Task: estimate the r2SCANh result for cadmium fluoride in P4_2/mnm.
Answer: calculated smallest direct gap 4.560 eV
Experimentally, CdF2 (Fm-3m) has a smallest direct gap of 8.4 eV.